Simulation summary

With PBE+D3(BJ), we obtain for a nanosheet of SnSSe (two layers, parallel, S over S) a lattice parameter a of 3.744 Å, an average nearest-neighbor distance of 2.639 Å, a vertical distance between the top and bottom atoms of 8.993 Å and a distance between the centres of the two layers of 5.917 Å.

With rev-vdW-DF2, we obtain for a nanosheet of GeSb2Te4 (two layers, parallel, Te over Te) (remark: doubtful) a work function φ of 4.39 eV.

With PET-OMat-S (machine-learned potential), we obtain for MoWGe2Si2 (Amm2) (1 + 1 superlattice) a volume of 14.5 Å³/atom.

With DFT-PBE, we obtain for In2Ga2P2SbAs (Pmm2) (1 + 1 superlattice) a formation energy of -0.21 eV per atom.

Calculations on a sheet of WS2 (two layers, turned 180°, S over S) with optB88-vdW yield an electron affinity of 4.14 eV.

Calculations on orthorhombic SiS2 (Ibam) with PBE+D3(BJ) yield a static k value of 5.5.

Calculations on a nanosheet of BiSbSTe2 (two layers, turned 180°, Te over Te) with r2SCAN+D4 (remark: doubtful) yield an ionization potential (IP) of 5.08 eV.

Calculations on In2AsSb (P-4m2) with DFT-PBEsol yield a formation energy of -0.11 eV per atom.

With GFN1-xTB (tight binding), we obtain for CoNiSi4 (P4/nmm) (2 + 2 superlattice) a volume of 14.3 Å³/atom.

Calculations on bct Sn (I4/mmm) with DFT-PBEsol yield a density of states within about 0.4 eV of the Fermi energy of 0.545 states/eV per atom.

With PET-MAD-S 1.6 (machine-learned potential), we obtain for AgLi2Sb (Fm-3m) (remark: doubtful: the cell's symmetry or starting geometry may have kept it from a lower structure) a volume of 17.6 Å³/atom. In experiments on AgLi2Sb (F-43m), the volume is 17.83 Å³/atom (diffraction).

With MACE-MPA-0 (machine-learned potential), we obtain for Cu2ScAlO4 (P-6m2) (2 + 2 superlattice) a VRH shear modulus G of 49.92 GPa, a Hill-averaged Young's modulus of 133.6 GPa, a Poisson's ratio (Voigt–Reuss–Hill average) of 0.338, a polycrystalline longitudinal sound velocity of 6.616 km/s, a transverse wave speed cT in a polycrystalline solid of 3.273 km/s and a Debye temperature ΘD from the average sound velocity of 481.6 K.

Calculations on Mg2SeS (P4/mmm) (3 + 3 superlattice) with DFT (r2SCAN) yield a theoretical density of 3.492 g/cm3, an average nearest-neighbor distance of 2.603 Å, a lattice parameter a of 3.775 Å, a lattice parameter c of 15.98 Å, an average distance between Se and its 6 nearest neighbours of 2.697 Å and an average distance between S and its 6 nearest neighbours of 2.638 Å.

With HSEsol, we obtain for a nanosheet of GeSb2STe3 a calculated minimum direct energy gap of 0.716 eV.

With revTPSS, we obtain for CoNiTa4 (P4/mmm) (1 + 1 superlattice) (remark: doubtful: it includes the strain energy of another functional's geometry) a formation energy of 0.38 eV per atom.

Calculations on Hf6AlSn (Pm-3) with DFT (r2SCAN) yield a volume of 21.0 Å³/atom.

With rev-vdW-DF2, we obtain for a nanosheet of WO2 (two layers, turned 180°, O over W) a calculated minimum direct energy gap of 1.706 eV.

With PET-MAD-S 1.6 (machine-learned potential), we obtain for TaNbC2 (P-6m2) a formation energy of -0.33 eV per atom.

Calculations on Ir2Cu3Ni3 (P2/c) (2 + 2 superlattice) with DFT-PBE yield an average distance between Ni and its 12 nearest neighbours of 2.586 Å and an average distance between Cu and its 12 nearest neighbours of 2.602 Å.

Calculations on PdNiGeSi (Pmm2) with DFT (r2SCAN) yield a formation energy of -0.28 eV per atom.

With DFT (r2SCAN), we obtain for HfTiSiGe (Pm) a volume of 16.4 Å³/atom.

Calculations on Pb2Sn2S2TeSe (Pm) (3 + 3 superlattice) with DFT-PBEsol yield an average distance between Te and its 6 nearest neighbours of 3.133 Å and an average distance between Se and its 6 nearest neighbours of 3.028 Å.

With AM05, we obtain for YAgSn (P6_3mc) a density of states within about 0.4 eV of the Fermi energy of 0.206 states/eV per atom.

With PBE+D3(BJ), we obtain for a nanosheet of TlGaSeTe (two layers, turned 180°, Te over a hollow) a calculated energy band gap of 0.00 eV.

With r2SCAN+D4, we obtain for a sheet of MgCl2 an electron affinity of 1.63 eV.

With AM05, we obtain for LiAgF (P2/m) (1 + 1 superlattice) a formation energy of -1.50 eV per atom.

Calculations on Ni2MnFe (P-6m2) (1 + 1 superlattice) with DFT (r2SCAN) yield a magnetization M of 1.81 μB per atom.

Calculations on WMoSeSTe2 (P3m1) (1 + 1 superlattice) with HSE06@PBE yield a calculated energy band gap of 0.94 eV.

With DFT-PBE, we obtain for rock salt ZrN (remark: doubtful) a volume of 12.1 Å³/atom. In the lab, it shows a volume of 11.99 Å³/atom (diffraction).

With DFT-PBE, we obtain for TaV (Cmmm) (3 + 3 superlattice) a theoretical density of 12.05 g/cm3, an average nearest-neighbor distance of 2.607 Å, a lattice parameter a of 3.211 Å, a unit-cell parameter b of 4.584 Å, a lattice parameter c of 13.02 Å and an average distance between V and its 8 nearest neighbours of 2.676 Å.

With PBE+D3(BJ), we obtain for a nanosheet of NbS2 a work function φ of 6.05 eV.

With PET-OMat-S+D3(BJ) (machine-learned potential), we obtain for MoSSe (P6_3mc) a volume of 18.5 Å³/atom.